PET-OMat-S (machine-learned potential) gives BaBeSbH (P3m1) an elastic constant C44 of 37.79 GPa, a Poisson's ratio (Hill average) of 0.195, a longitudinal speed of sound in a polycrystal of 4.185 km/s, a transverse speed of sound in a polycrystal of 2.576 km/s and an elastic Debye temperature of 304.1 K.

GGA-PBEsol predicts that Cd$_3$In$_2$O$_6$ (R3m) has an elastic constant C44 of 21.48 GPa, a Poisson's ratio (Hill average) of 0.408, a longitudinal speed of sound in a polycrystal of 4.868 km/s, a transverse speed of sound in a polycrystal of 1.921 km/s and an elastic Debye temperature of 263.6 K.

SevenNet-0 (machine-learned potential) gives BaAuAl$_2$Ge (I4mm) an elastic constant C44 of 17.67 GPa, a Poisson's ratio (Hill average) of 0.362, a longitudinal speed of sound in a polycrystal of 3.369 km/s, a transverse speed of sound in a polycrystal of 1.568 km/s and an elastic Debye temperature of 185.0 K.

MACE-MPA-0 (machine-learned potential) gives Cd$_2$Zn$_2$SSe$_3$ (P3m1) an elastic constant C44 of 14.43 GPa, a Poisson's ratio (Hill average) of 0.336, a longitudinal speed of sound in a polycrystal of 3.839 km/s, a transverse speed of sound in a polycrystal of 1.909 km/s and an elastic Debye temperature of 215.5 K.

GGA-PBEsol predicts that TlGa$_3$Al$_2$As$_6$ (P3m1) has an elastic constant C44 of 28.48 GPa, a Poisson's ratio (Hill average) of 0.273, a longitudinal speed of sound in a polycrystal of 4.554 km/s, a transverse speed of sound in a polycrystal of 2.546 km/s and an elastic Debye temperature of 293.1 K.

Experiment gives RuAl2 (orthorhombic TiSi2 type, Fddd) a Debye temperature of 520 K (ceramic, from elastic constants, ultrasonic pulse echo). GGA-PBEsol gives RuAl$_2$ (I4/mmm) an elastic constant C44 of 173.9 GPa, a Poisson's ratio (Hill average) of 0.210, a longitudinal speed of sound in a polycrystal of 7.477 km/s, a transverse speed of sound in a polycrystal of 4.531 km/s and an elastic Debye temperature of 623.3 K.

MACE-MPA-0 (machine-learned potential) predicts that AgZr$_2$Sn (I4/mmm) has an elastic constant C44 of 68.81 GPa, a Poisson's ratio (Hill average) of 0.337, a longitudinal speed of sound in a polycrystal of 4.419 km/s, a transverse speed of sound in a polycrystal of 2.191 km/s and an elastic Debye temperature of 265.2 K.

PET-OMAD-S (machine-learned potential) gives InAlSb$_2$ (P3m1) an elastic constant C44 of 19.78 GPa, a Poisson's ratio (Hill average) of 0.292, a Vickers hardness (empirical estimate) of 3.362 GPa, a longitudinal speed of sound in a polycrystal of 3.876 km/s, a transverse speed of sound in a polycrystal of 2.101 km/s and an elastic Debye temperature of 220.5 K.

PET-OMAD-S (machine-learned potential) predicts that Pb$_6$CdS$_7$ (I4/mmm) has an elastic constant C44 of 8.29 GPa, a Poisson's ratio (Hill average) of 0.308, a longitudinal speed of sound in a polycrystal of 3.240 km/s, a transverse speed of sound in a polycrystal of 1.707 km/s and an elastic Debye temperature of 194.2 K.

HSE predicts that MgSc$_2$Zn (Fm$\bar{3}$m) has an elastic constant C44 of 65.70 GPa, a Poisson's ratio (Hill average) of 0.237, a longitudinal speed of sound in a polycrystal of 5.685 km/s, a transverse speed of sound in a polycrystal of 3.340 km/s and an elastic Debye temperature of 400.7 K.

PET-MAD-S 1.6 (machine-learned potential) predicts that SrCuSbF (P4/nmm) has an elastic constant C44 of 39.92 GPa, a Poisson's ratio (Hill average) of 0.306, a longitudinal speed of sound in a polycrystal of 3.908 km/s, a transverse speed of sound in a polycrystal of 2.068 km/s and an elastic Debye temperature of 251.1 K.

SevenNet-0 (machine-learned potential) gives La$_5$In (P4/mmm) (remark: doubtful: it relaxed to a cell whose proportions differ from the given one's by over 8%) an elastic constant C44 of 5.01 GPa, a Poisson's ratio (Hill average) of 0.448, a longitudinal speed of sound in a polycrystal of 2.376 km/s, a transverse speed of sound in a polycrystal of 0.727 km/s and an elastic Debye temperature of 75.21 K.

MACE-MPA-0 (machine-learned potential) gives CsKTe (R$\bar{3}$m) an elastic constant C44 of 4.92 GPa, a Poisson's ratio (Hill average) of 0.332, a longitudinal speed of sound in a polycrystal of 2.311 km/s, a transverse speed of sound in a polycrystal of 1.158 km/s and an elastic Debye temperature of 103.4 K.

PET-MAD-S 1.6 (machine-learned potential) gives Ru$_2$CuAl$_3$ (P3m1) an elastic constant C44 of 76.82 GPa, a Poisson's ratio (Hill average) of 0.257, a longitudinal speed of sound in a polycrystal of 6.343 km/s, a transverse speed of sound in a polycrystal of 3.626 km/s and an elastic Debye temperature of 498.9 K.

GGA-PBEsol gives Au3VTe4 (P-43m) an elastic constant C44 of 12.42 GPa, a Poisson's ratio (Hill average) of 0.296, a longitudinal speed of sound in a polycrystal of 2.345 km/s, a transverse speed of sound in a polycrystal of 1.263 km/s and an elastic Debye temperature of 135.6 K.

N12 predicts that Cd$_3$HgS$_2$Te$_2$ (P3m1) has an elastic constant C44 of 12.64 GPa, a Poisson's ratio (Hill average) of 0.350, a longitudinal speed of sound in a polycrystal of 3.301 km/s, a transverse speed of sound in a polycrystal of 1.585 km/s and an elastic Debye temperature of 171.2 K.

PET-OMat-S (machine-learned potential) gives BaIr2Sb2 (I4/mmm) an elastic constant C44 of 22.90 GPa, a Poisson's ratio (Hill average) of 0.330, a longitudinal speed of sound in a polycrystal of 2.998 km/s, a transverse speed of sound in a polycrystal of 1.509 km/s and an elastic Debye temperature of 170.7 K.

PET-OMAD-S (machine-learned potential) predicts that Ga$_5$N$_4$As (I$\bar{4}$m2) has an elastic constant C44 of 81.20 GPa, a Poisson's ratio (Hill average) of 0.305, a Vickers hardness (empirical estimate) of 9.698 GPa, a longitudinal speed of sound in a polycrystal of 6.156 km/s, a transverse speed of sound in a polycrystal of 3.261 km/s and an elastic Debye temperature of 459.3 K.

PET-MAD-S 1.6 (machine-learned potential) predicts that NbTaW$_2$Mo$_4$ (P4/mmm) has an elastic constant C44 of 94.61 GPa, a Poisson's ratio (Hill average) of 0.280, a longitudinal speed of sound in a polycrystal of 4.927 km/s, a transverse speed of sound in a polycrystal of 2.724 km/s and an elastic Debye temperature of 356.4 K.

PET-MAD-S 1.6 (machine-learned potential) gives LiGaSe2 (P-4m2) an elastic constant C44 of 20.94 GPa, a Poisson's ratio (Hill average) of 0.285, a longitudinal speed of sound in a polycrystal of 3.992 km/s, a transverse speed of sound in a polycrystal of 2.190 km/s and an elastic Debye temperature of 255.2 K.

EAM (force field) gives AlZr2Au3 (P4/mmm) an elastic constant C44 of 39.69 GPa and a Poisson's ratio (Hill average) of 0.419.

SevenNet-l3i5 (machine-learned potential) gives SrAgO2 (P4/mmm) an elastic constant C44 of 18.66 GPa, a Poisson's ratio (Hill average) of 0.288, a longitudinal speed of sound in a polycrystal of 4.788 km/s, a transverse speed of sound in a polycrystal of 2.613 km/s and an elastic Debye temperature of 347.9 K.

SevenNet-l3i5 (machine-learned potential) predicts that TaNi$_2$Cu (I$\bar{4}$m2) has an elastic constant C44 of 67.63 GPa and a Poisson's ratio (Hill average) of 0.389.

PET-OMat-S (machine-learned potential) gives CoCu3 (R-3m) an elastic constant C44 of 48.40 GPa, a Poisson's ratio (Hill average) of 0.330, a longitudinal speed of sound in a polycrystal of 5.077 km/s, a transverse speed of sound in a polycrystal of 2.557 km/s and an elastic Debye temperature of 377.7 K.